Computed values

Crystal & Symmetry & System & experimental value & Theory & Remark & Result \\
\hline
La4RhLi3 & Pmm2 & - & - & HSEsol & - & volume 28.1 Å3/atom \\
Ag₁₆RuCo & C2/m & - & - & PBEsol & doubtful & electronic DOS in a window of about ±0.4 eV centered on the Fermi energy 0.639 states/eV per atom; spin polarisation in the vicinity of the Fermi level -19.66 %; largest local spin magnetic moment μ_spin 1.798 μ_B \\
Al₄CuMn₃ & Pmmm & +2.4% (001) biaxial strain, out-of-plane dimension fixed & - & PBEsol & - & mean nearest-neighbor separation 2.544 Å; shortest Cu–X distance (X in the first shell) 2.560 Å; longest center-to-vertex distance in the Cu coordination polyhedron 3.002 Å \\
TaP & I4₁md & uniaxial strain ε = +1% along [001] & - & r²SCAN & - & energy relative to the unstrained structure 1.016 meV atom⁻¹; uniaxial stress (tension positive) 2.281 GPa \\
LaAu2Li2 & I4/mmm & +0.8% biaxial strain in the (001) plane & - & PBEsol+D3(BJ) & - & electronic DOS in a window of about ±0.2 eV centered on the Fermi energy 0.453 states/eV per atom; energy relative to the unstrained structure 0.662 meV atom⁻¹; average of the two in-plane principal stresses (tension taken as positive) 0.771 GPa \\
L12 Cu₃Pd & - & uniaxial strain ε = -2% along [111] & unstrained Cu3Pd (Pm-3m): volume 12.56 Å³/atom (diffraction) & vdW-DF2 & - & volume 14.1 Å3/atom \\
Mo₅W₄Nb & P4/mmm & uniaxial strain ε = -2% along [001] & - & SCAN+rVV10 & - & electronic DOS in a window of about ±0.2 eV centered on the Fermi energy 0.541 states/eV per atom \\
PdCu₃Ca₂Ge₂P₂ & C2 & +2.4% (001) biaxial strain & - & SevenNet-0 (machine-learned potential) & - & volume 17.4 Å3/atom \\